Computed values

We ran HSE06 on a neutral Ag-site vacancy (V_{Ag}) (site 2 of 2) in TiAg3Zn12 (P4/mmm) (32-atom supercell, referenced to the pure elements) (remark: doubtful: it includes the strain energy of another functional's geometry) and found that its E_f is 0.69 eV.
When a Si-for-Al substitution (Si_{Al}) (site 4 of 4) in InAl2PAs2 (P3m1) (1 out of 16) is calculated with PBEsol (remark: doubtful: the moment doesn't fit the electron count, so bands are partly filled on this k-mesh), the net spin magnetisation per cell is 0.556 μB and the maximum spin magnetic moment on a single atom is 0.082 μB.
We ran r2SCAN+D3(BJ)+SOC on VIr3 (Pm-3m) and found that its electronic density of states near the Fermi level (within about 0.4 eV) is 0.596 states/eV per atom.
We ran HSE06 on the (100) surface of V4NiGa (Cmmm) (5.9 Å thick layer) and found that its electronic density of states near the Fermi level (within about 0.2 eV) is 0.574 states/eV per atom.
We ran PET-OMat-S (machine-learned potential) on the (100) surface of Co6Pd (I4/mmm) (6.3 Å thick layer) and found that its surface energy γ is 2.25 J m⁻².
We ran HSE06 on SrCu2O2 (I4_1/amd) and found that its calculated widest gap in the density of states around EF is 3.225 eV and its calculated E_LUMO − E_HOMO is 3.225 eV. Experimentally, SrCu2O2 (I41/amd) has a band gap of 3.3 eV (tetragonal, direct).
We ran PBEsol on ZrSiO4 (I41/amd) and found that its cell parameter a is 6.618 Å and its lattice constant c is 5.986 Å. When it is measured, a = 6.6, c = 5.98 Å (zircon, single crystal, high (undamaged) zircon).
When a neutral H interstitial in Sc4CdZnO8 (F-43m) (28-atom cell) is calculated with LDA, the calculated widest gap in the density of states around EF is 2.874 eV and the calculated E_LUMO − E_HOMO is 0.000 eV.
We ran MACE-MPA-0 (machine-learned potential) on neutral antisite C on the N sublattice (C_{N}) (site 1 of 2) in Zr4Nb2C3N3 (C2/m) (36-atom supercell, referenced to the pure elements) and found that its E_f is 1.53 eV.
When the (11-20) surface of SrAu2Ga2Sn (P-3m1) (6.8 Å film) is calculated with HSE06 (remark: doubtful: it includes the strain energy of another functional's geometry), the surface energy γ is 0.63 J m⁻².
We ran rVV10 on an I-for-Te substitution (I_{Te}) (site 1 of 3) in ordered TaMoSe2.5Te1.5 (P3m1) (1 out of 9) and found that its substitution energy E_sub is -0.58 eV.
We ran r2SCAN on La3Pd2CuAl3 (P31m) and found that its electronic density of states near the Fermi level (within about 0.4 eV) is 0.499 states/eV per atom.
We ran PBEsol on WRuB4 (P-6m2) and found that its lowest zone-center optical phonon frequency (negative if imaginary) is 169.3 cm^-1.
We ran PBEsol on the (11-20) surface of NiTeS2 (R-3m) (6.8 Å thick layer) and found that its surface energy γ is 0.53 J m⁻².
When a neutral Li-site vacancy (V_{Li}) (6-fold site) in Li4CdP2 (R-3m) (28-site supercell) is calculated with PBEsol+D3 (remark: doubtful), the net spin magnetisation per cell is 0.235 μB and the maximum spin magnetic moment on a single atom is 0.050 μB.
We ran SOGGA11 on a neutral Zn-site vacancy (V_{Zn}) (next to 2 S and 2 Se) in Cd3Zn3S4Se2 (P-4m2) (24-atom supercell, referenced to the pure elements) (remark: doubtful: it includes the strain energy of another functional's geometry) and found that its E_f is 3.73 eV.
When Ca3MnNiO6 (R-3c) is calculated with HSE06 (remark: not the ground state), the calculated widest gap in the density of states around EF is 4.133 eV, the calculated E_LUMO − E_HOMO is 4.133 eV and the maximum spin magnetic moment on a single atom is 2.718 μB. As measured, Ca3MnNiO6 (R-3c) has an ordered moment of 2.2 μB (for Mn, neutron powder diffraction).
When Si2Te2I (P-1) is calculated with r2SCAN+D3(BJ), the formation energy is -0.21 eV per atom.
When the (11-20) surface of RuNi2Cu (R3m) (3.8 Å thick layer) is calculated with HSE06 (remark: doubtful: it includes the strain energy of another functional's geometry), the surface energy γ is 1.76 J m⁻².
When Y2BiCu3O6 (C2/m) is calculated with LDA (remark: doubtful: it includes the strain energy of another functional's geometry), the formation energy is -2.11 eV per atom.
When a Cd-for-In substitution (Cd_{In}) in InSn3 (I4/mmm) (1 out of 9) is calculated with HSE03, the electronic density of states near the Fermi level (within about 0.4 eV) is 0.486 states/eV per atom.
When the (001) surface of CuZn2P2O8 (P-1) (18.4 Å thick layer) is calculated with HSE06, the maximum spin magnetic moment on a single atom is 0.775 μB.
We ran OFR2 on TaPd (P4/nmm) and found that its electronic density of states near the Fermi level (within about 0.4 eV) is 0.601 states/eV per atom.
When the (110) surface of Ti4AgZn (P4/mmm) (8.3 Å thick layer) is calculated with r2SCAN, the average nearest-neighbor distance ⟨dNN⟩ is 2.728 Å, the slab thickness between the outermost nuclei is 6.617 Å and the min. internuclear distance is 2.687 Å.
We ran r2SCAN on B2 DyCd and found that its net magnetization is 2.40 μB/atom.
When a Ge-for-Sb substitution (Ge_{Sb}) (site 1 of 2) in In6NPSb4 (Pmm2) (1 out of 8) is calculated with PBEsol, the electronic density of states near the Fermi level (within about 0.4 eV) is 0.197 states/eV per atom.
We ran r2SCAN on Sc4VRu5 (P4/mmm) and found that its cell parameter a is 3.132 Å and its lattice constant c is 15.95 Å.
When the (11-20) surface of AuInSb (P3m1) (6.1 Å film) is calculated with LDA, the work function φ is 4.61 eV.
We ran HSE06 on a P-for-O substitution (P_{O}) in NaBi3O4Br2 (Amm2) (1 out of 12) and found that its calculated widest gap in the density of states around EF is 1.744 eV and its calculated E_LUMO − E_HOMO is 0.000 eV.
We ran HSE06 on KBiSSe (Cm) and found that its calculated energy band gap is 1.96 eV.
When CaPt4P2 (P42/mnm) is calculated with HSE06, the electronic density of states near the Fermi level (within about 0.4 eV) is 0.372 states/eV per atom.
When Hf2Au2In (P42/mnm) is calculated with r2SCAN, the electronic density of states near the Fermi level (within about 0.4 eV) is 0.521 states/eV per atom, the Hill shear modulus is 63.06 GPa, the VRH-averaged elastic modulus E is 165.3 GPa, the elastic stiffness c11 is 207.1 GPa, the elastic stiffness c12 is 105.8 GPa and the elastic stiffness c13 is 112.7 GPa.